When Ga₂IrMn₂Ni₃ in P-4m2 is calculated with r2SCAN, the volume per atom is 12.6 Å3/atom. When Au4Ag2Li3 in C2/m is calculated with PBEsol, the volume per atom is 15.8 Å3/atom. We ran PET-OMat-S (machine-learned potential) on AgLiP₂Sr₂ in Pmma and found that its volume per atom is 23.1 Å3/atom. When V2MoFe in Fm-3m is calculated with MACE-MPA-0 (machine-learned potential), the volume per atom is 13.2 Å3/atom. When C₁₄H₁₂Br₄ in P-1 (1 GPa) is calculated with r2SCAN+D3(BJ), the volume per atom is 11.4 Å3/atom. Experiment gives C14H12Br4 (P-1) at ambient pressure a volume of 12.28 Å³/atom (100 K, diffraction). When Cu₂Pd₃Sr in P6/mmm is calculated with PBEsol, the volume per atom is 17.0 Å3/atom. When Cs3RbNa2BiAs in P3m1 is calculated with vdW-DF2, the volume per atom is 47.0 Å3/atom. When AlAs₆GaIn₄ in Cm (biaxial ε∥ = -1.6%, (001) plane) is calculated with PET-MAD-S 1.6+D3(BJ) (machine-learned potential), the volume per atom is 25.5 Å3/atom. When C11H8BrN3O in P-1 (at 1 GPa) is calculated with PET-OMat-S+D3(BJ) (machine-learned potential), the volume per atom is 9.8 Å3/atom. When C11H8BrN3O (P-1) at ambient pressure is measured, the volume is 11.07 Å³/atom (298 K, diffraction). When ordered Hg₀.₇₅Zn₀.₂₅Te in Amm2 is calculated with SOGGA11, the volume per atom is 36.6 Å3/atom. When ordered Y₂Hf₀.₅Zr₁.₅O₇ in R-3m is calculated with SevenNet-0+D3(BJ) (machine-learned potential), the volume per atom is 13.2 Å3/atom. We ran r2SCAN+rVV10 on Al₈Cu in I4/mmm (biaxial ε∥ = +2%, (001) plane) and found that its volume per atom is 15.7 Å3/atom.